Computed values

Mn₂PtSn in F4̄3m by DFT-r2SCAN (remark: not the ground state) -> ρ 10.58 g/cc, average nearest-neighbor distance 2.785 Å, lattice parameter a 6.432 Å, mean distance d_avg of the 8 nearest atoms from the Pt site 2.785 Å
AgCuAl2S4 in I-42m by r²SCAN+D3(BJ) -> average high-frequency dielectric constant 5.671, mean long-wavelength refractive index 2.381
AgCuF₆ in R3̄ by PBEsol+SOC -> magnetic moment per atom 0.00 μB/atom
Zr2Ge in I4/mcm by optB86b-vdW -> density of states within about 0.2 eV of the Fermi energy 0.505 states/eV per atom
PtSeSO₈ in Cm, +1.6% biaxial strain in the (010) plane by PET-OMat-S+D3(BJ) (machine-learned potential) -> E(ε) − E(0) 0.949 meV atom⁻¹, average in-plane normal stress (+ tensile, − compressive) 0.673 GPa
Ta₂V₃Ni in R3̄m by optB88-vdW -> density of states within about 0.2 eV of the Fermi energy 1.176 states/eV per atom
HfO₂ in P4₂/nmc by DFT-PBEsol -> wavenumber of the lowest-lying optical phonon at the Brillouin zone centre (negative if imaginary) 101.7 cm^-1, lattice thermal conductivity at room temperature, averaged over x, y and z 5.017 W/(m·K), 300 K lattice thermal conductivity (LTC) transverse to the c axis 5.424 W/(m·K), phonon thermal conductivity along the c-axis at room temperature 4.203 W/(m·K), mean κ_lat of the monoisotopic crystal at room temperature 5.022 W/(m·K); vs observed: HfO2 (phase not stated): thermal conductivity = 1.73 W/(m K) (ceramic, density 9.0 g/cm3), thermal conductivity = 1.1 W/(m K) (298 K)
Pb2HgSTe2 in Imm2 by DFT (LDA) -> wavenumber of the lowest-lying optical phonon at the Brillouin zone centre (negative if imaginary) -30.86 cm^-1
GeSi₅C₂ in Amm2 by GFN1-xTB (tight binding) -> V/N 16.5 Å³/atom
Ca2SeTe in P4/mmm by rev-vdW-DF2 -> V/N 29.2 Å³/atom
rutile MoO₂ in P4₂/mnm by DFT-HSE06 -> V/N 11.3 Å³/atom; vs observed: volume = 11.02 Å³/atom (diffraction)
LiLaOS in P4/nmm by DFT-r2SCAN -> enthalpy of formation -2.78 eV atom⁻¹